First-principles data

crystal & symmetry & system & method & remark & result & measured \\
\hline
trigonal MgLaNi₂Bi₂ & P3̄m1 & - & DFT-PBEsol & - & electronic density of states near the Fermi level (within about 0.2 eV) 0.570 states/eV per atom; Hill shear modulus 30.36 GPa; polycrystalline Young's modulus (Hill) 81.22 GPa; elastic stiffness c11 143.0 GPa; elastic stiffness c12 72.47 GPa; elastic stiffness c13 58.03 GPa & - \\
cubic TiRu₄Pt & F4̄3m & - & SevenNet-l3i5 (machine-learned potential) & - & Hill shear modulus 33.95 GPa; polycrystalline Young's modulus (Hill) 97.57 GPa; elastic stiffness c11 303.3 GPa; elastic stiffness c12 234.6 GPa; elastic stiffness c44 33.68 GPa; Hill-averaged Poisson ratio 0.437 & - \\
zinc-blende AlP & F-43m & +1.2% uniaxial strain along [111] & DFT-r2SCAN & - & lowest optical phonon frequency at Γ (imaginary shown as negative) 432.4 cm⁻¹; ⟨ε_∞⟩ 7.335; directionally averaged long-wavelength refractive index 2.708; linear birefringence (e-ray index minus o-ray index) 0.016 & unstrained AlP (zinc-blende, F-43m): electronic permittivity 7.5; unstrained AlP (zincblende, F-43m): refractive index 3 (at 500 nm) \\
monoclinic PdAuZn₁₀ & C2/m & - & DFT-r2SCAN & - & lowest optical phonon frequency at Γ (imaginary shown as negative) 49.88 cm⁻¹ & - \\
tetragonal PdCo₈ & I4/mmm & - & MEAM (force field) & - & atomic volume 12 A^3/atom & - \\
orthorhombic zinc germanium dinitride & - & ε_biax = +0.75% in the (001) plane & DFT-r2SCAN & without LO-TO splitting & highest Γ-point phonon frequency 778 cm⁻¹ & unstrained ZnGeN2 (Pna21): highest zone-centre phonon 785.9 cm⁻¹ (single crystal, polarized micro-Raman) \\
monoclinic RbFeS₂ & C2/c & constrained to the RbFeSe₂ lattice & r2SCAN0 & - & largest on-site spin moment 3.865 μ_B & - \\
rhombohedral RbCrSe₂ & R3m & - & HISS & - & calculated band gap 1.9 eV & - \\
orthorhombic ScV₂N₂ & Immm & - & DFT-PBEsol & - & atomic volume 11 A^3/atom & - \\
SrSiO3 & Pm-3m & at 15 GPa & rigid-ion Morse (force field) & - & atomic volume 10 A^3/atom & SrSiO3 (C2/c) at ambient pressure: volume 14.87 Å³/atom (293 K, diffraction) \\
Sr3Sc2O5Se & P4/mmm & - & DFT (LDA) & - & ⟨ε_∞⟩ 4.894; directionally averaged long-wavelength refractive index 2.212; linear birefringence (e-ray index minus o-ray index) -0.015 & - \\
Ba4P2O & Cmce & -1% biaxial strain in the (001) plane & DFT-r2SCAN & - & atomic volume 32 A^3/atom & - \\
trigonal In₃N₂P & P3m1 & under uniaxial strain of +3% in the [112̄0] direction & HISS & - & atomic volume 18 A^3/atom & - \\
alpha-Sr2VO4 & I4/mmm & +1% biaxial strain in the (001) plane & DFT-PBEsol & without LO-TO splitting & highest Γ-point phonon frequency 547 cm⁻¹ & unstrained Sr2VO4 (I4/mmm): highest zone-centre phonon 605 cm⁻¹ (polycrystal, 280 K, Lorentz fit to infrared reflectivity) \\
orthorhombic MgGaNO & Pca2₁ & - & DFT-PBEsol & - & calculated min. direct gap 2.080 eV & - \\
cubic copper(I) tetracyanoborate & P4̄3m & - & MS2 & - & atomic volume 16 A^3/atom & - \\
Sn5GeSi3C3 & P31m & - & PET-OMat-S (machine-learned potential) & - & longitudinal wave velocity of the polycrystalline aggregate 4.653 km/s; transverse sound velocity v_t of the polycrystalline aggregate 2.458 km/s; elastic-constant Debye temperature T_D 296.0 K & - \\
monoclinic Sc₄PAsBi₂ & P2/m & +3.6% shear, axes [010] and [001] & DFT-r2SCAN & - & lowest optical phonon frequency at Γ (imaginary shown as negative) 70.35 cm⁻¹ & - \\
3R-NbSe2 & R3m & - & r2SCAN+D3(BJ) & - & atomic volume 22 A^3/atom & volume 21.62 Å³/atom (diffraction) \\
tetragonal GeSi₅ & I4̄m2 & under uniaxial strain of -3% in the [110] direction & DFT (LDA) & doubtful: the gap is so narrow that the bands may be crossed or inverted & calculated min. direct gap 0.426 eV & - \\
monoclinic Bi₂Sb₂S₂Te₃Se & Cm & - & rVV10 & - & ΔH_f -0.2 eV atom⁻¹ & - \\
tetragonal CaSnN₂ & I4̄2d & - & DFT-PBEsol & - & CBM effective mass 0.24 m_e & - \\
triclinic TaTiMo₁₀ & P1̄ & - & DFT-r2SCAN & - & a-axis lattice constant 5.244 Å; lattice parameter b 5.246 Å; unit-cell parameter c 7.055 Å; crystal density 10.41 g/cm3; avg. NN distance r_NN 2.714 Å; shortest Mo–X distance (X in the first shell) 2.696 Å & - \\
orthorhombic In₂Al₂GaP₄As & Imm2 & - & DFT-PBEsol & - & ΔH_f -0.4 eV atom⁻¹ & - \\
orthorhombic Mn₄Fe₃Ni & Fmm2 & - & MEAM (force field) & - & transverse sound velocity v_t of the polycrystalline aggregate 2.387 km/s; elastic-constant Debye temperature T_D 349.7 K & - \\
CaAuF5 & P-1 & -1% biaxial strain in the (001) plane & DFT-PBEsol & - & static dielectric constant ε_0 8 & - \\
tetragonal Au₂CdI₄ & I4̄2m & - & BEEF-vdW & - & ΔH_f -0.4 eV atom⁻¹ & - \\
orthorhombic Zr₃Ir₂NiZnAl₂ & Amm2 & - & DFT-PBEsol & - & lowest optical phonon frequency at Γ (imaginary shown as negative) 111.5 cm⁻¹; electronic mean free path at room temperature 4.205 nm & - \\
hexagonal TaPdGe & P6̄2m & - & PBEsol+DMFT & - & maximum long-time d-shell magnetic moment in the paramagnetic phase 0.021 μ_B; highest instantaneous on-site magnetic moment of the d electrons 0.795 μ_B; quasiparticle mass enhancement factor m*/m_b 1.008 & - \\
orthorhombic Ga₂AlN₂As & Imm2 & - & DFT-PBEsol & without LO-TO splitting & highest Γ-point phonon frequency 641 cm⁻¹ & - \\
trigonal Na₃In₂GaO₆ & P3̄1m & under uniaxial strain of -1% in the [0001] direction & DFT-r2SCAN & - & a-axis lattice constant 5.410 Å; unit-cell parameter c 5.600 Å; crystal density 5.433 g/cm3; avg. NN distance r_NN 2.171 Å; shortest In–X distance (X in the first shell) 2.186 Å; first-shell In bond distance (max.) 2.186 Å & - \\
orthorhombic yttrium monoaluminate & Imma & - & DD-r2SCANH & - & calculated band gap 7.3 eV & - \\